- Pb2FeTaO6 (space group Pmm2): r2SCAN+rVV10 (remark: not the ground state) DOS near EF (about ±0.2 eV) 0.099 states/eV per atom, spin polarization around the Fermi energy -58.10 %, max. atomic spin moment ms 4.105 μ_B [expt.: Pb2FeTaO6 (alloy, R3m): ordered moment 3.08 μB (for Fe, 10 K, neutron powder diffraction)]
- WMo2N3 (space group P-6m2): PET-OMat-S (machine-learned potential) shear modulus (VRH average) 218.5 GPa, isotropic Young's modulus in the Voigt–Reuss–Hill (VRH) scheme 542.5 GPa, C11 554.7 GPa, C12 220.0 GPa, C13 218.3 GPa, C33 749.9 GPa
- Al₂Ga₂InAs₅ (space group I-4m2), biaxially strained by +3% in the (001) plane: revPBE atomic volume 27 Å³/atom
- Fe₅Y (space group P6/mmm), biaxially strained by -2% in the (0001) plane: PBEsol lattice strain Δd/d0 of the (0001) planes 1.264 %